rev-vdW-DF2 run on Mo4S3Te5 [Pm] finished: cell parameter a = 5.826 Å, unit-cell parameter b = 3.390 Å, unit cell dimension c = 13.93 Å
GGA-PBEsol run on MgMnN2 [I-42d], point defect Li(Mg), 25% Li doping (remark: doubtful) finished: cell parameter a = 4.519 Å, unit cell dimension c = 8.516 Å, average bond length at the dopant site (4 nearest neighbors) = 2.105 Å, atomic volume change ΔΩ/Ω0 = -1.227 %
GGA-PBEsol run on Ti3Ta5C4 [P3m1], point defect Zr(Ti) (site 3 of 3), 16.7% Zr doping finished: cell parameter a = 3.061 Å, unit cell dimension c = 19.71 Å, average bond length at the dopant site (6 nearest neighbors) = 2.300 Å, atomic volume change ΔΩ/Ω0 = 1.851 %
rVV10 run on GeSb2SeTe3 [R3m], point defect Cl(Se), 1 in every 4, with -1.5% equibiaxial strain parallel to (0001) in the ordered crystal's frame finished: cell parameter a = 4.225 Å, unit cell dimension c = 42.37 Å, average bond length at the dopant site (3 nearest neighbors) = 2.966 Å, atomic volume change ΔΩ/Ω0 = 0.970 %
GGA-PBE run on rhombohedral BiAlO3 [R3c] finished: cell parameter a = 5.427 Å, unit cell dimension c = 13.48 Å, calculated density = 8.228 g/cm3, mean nearest-neighbor separation = 1.985 Å, min. internuclear distance = 1.897 Å; vs observed: a = 5.375, c = 13.391 Å (powder), density = 8.201 g/cm³ (perovskite, from unit-cell volume)
GGA-PBEsol run on PbSnSe2 [R-3m] finished: cell parameter a = 4.259 Å, unit cell dimension c = 20.89 Å, calculated density = 7.343 g/cm3, mean nearest-neighbor separation = 2.997 Å, min. internuclear distance = 2.980 Å
r2SCAN meta-GGA run on Sc4AlN5 [Immm] finished: cell parameter a = 3.120 Å, unit-cell parameter b = 4.470 Å, unit cell dimension c = 15.60 Å, calculated density = 4.225 g/cm3, mean nearest-neighbor separation = 2.179 Å, min. internuclear distance = 2.118 Å
r2SCAN meta-GGA run on Ti2AlC MAX phase finished: cell parameter a = 3.057 Å, unit cell dimension c = 13.71 Å; vs observed: a = 3.04, c = 13.6 Å (powder, XRD)
GGA-PBEsol run on W4Mo [R-3m] finished: cell parameter a = 4.453 Å, unit cell dimension c = 13.65 Å, calculated density = 17.67 g/cm3, mean nearest-neighbor separation = 2.727 Å, min. internuclear distance = 2.727 Å
GGA-PBE run on Hf2Te3S3, sheet finished: cell parameter a = 3.767 Å, unit-cell parameter b = 5.457 Å, vertical distance between the top and bottom atoms = 6.849 Å
GGA-PBE run on CuInSSe [R3m], point defect Pb(In), 1/7 substitution finished: cell parameter a = 4.019 Å, unit cell dimension c = 20.55 Å, average bond length at the dopant site (4 nearest neighbors) = 2.903 Å, atomic volume change ΔΩ/Ω0 = 1.948 %
GGA-PBE run on W3GeSi5 [Fmm2], As substituting for Si (next to 3 Ge, 2 Si and 5 W), 1 in 15 finished: cell parameter a = 4.608 Å, unit-cell parameter b = 13.83 Å, unit cell dimension c = 7.978 Å, average bond length at the dopant site (10 nearest neighbors) = 2.687 Å, atomic volume change ΔΩ/Ω0 = 0.969 %